Simulation summary

At the r2SCAN level, Mo2CrTaN4 in P-3m1 (on the lattice of Mo2CrRuN4) shows a density of states within about 0.2 eV of the Fermi level of 0.436 states/eV per atom, a shear modulus (Hill average) of 237.6 GPa, a Young's modulus (Hill average) of 595.3 GPa, an elastic constant C11 of 659.4 GPa, an elastic constant C12 of 249.8 GPa and an elastic constant C13 of 236.9 GPa.

According to BEEF-vdW, Pd2CuGe in No. 225 (remark: without LO-TO splitting) has a highest zone-center phonon frequency of 177 cm⁻¹.

According to PBEsol, ordered Sc0.5Ga0.5N in No. 156 has a static dielectric constant of 12.9.

At the SCAN level, Sc3GaAl2N6 in No. 8 (-0.8% uniaxial strain along [001]) shows a mean electron effective mass of 0.78 electron masses.

At the mBEEF level, Cs2IrF6 in Fm-3m shows a density of states within about 0.2 eV of the Fermi level of 0.914 states/eV per atom, a spin polarisation near the Fermi level of -99.98 % and a largest spin moment on one atom of 0.719 μB.

At the vdW-DF-cx level, Mg6PbO8 in No. 225 shows a computed band gap of 2.12 eV.

According to HLE17, Cu2MoCl6 in No. 146 has a density of states within about 0.2 eV of the Fermi level of 0.596 states/eV per atom, a spin polarisation near the Fermi level of 99.95 % and a largest spin moment on one atom of 2.234 μB.

According to HSE06, SnTe2 in P63/mmc (remark: doubtful: it includes the strain energy of another functional's geometry) has an energy relative to the pyrite structure of 117.0 meV/atom.

According to B3PW91, C4H8N3O4P in P1 has a computed smallest direct gap of 5.058 eV.

At the LDA level, PdB2F8 in No. 12 (remark: doubtful: it includes the strain energy of another functional's geometry) shows a formation energy of -2.44 eV per atom.

According to HSE06, TiMn2Te6 in No. 12 (+1.5% shear strain between [010] and [001]) has a computed band gap of 0.00 eV.

According to optB88-vdW+SOC, Ru2PtPdNi4 in No. 25 has a computed band gap of 0.00 eV.

According to r2SCAN, Cs2YScSe4 in No. 164 has a mean electron effective mass of 0.65 electron masses.

According to LDA, ordered In0.875Al0.125P in No. 38 has a computed band gap of 0.63 eV.

In experiments on unstrained CuAlO2 (delafossite 3R, R-3m), the hole mass is 0.6 m_e (single crystal, in the basal plane, 300 K, ARPES). At the LDA level, delafossite copper aluminum oxide in No. 166 (+2% uniaxial strain along [0001], other dimensions held) (remark: doubtful) shows a hole mass (harmonic mean over directions) of 1.863 m_e.

At the OFR2 level, WAu2 in P6/mmm shows a volume of 16.4 Å³ per atom.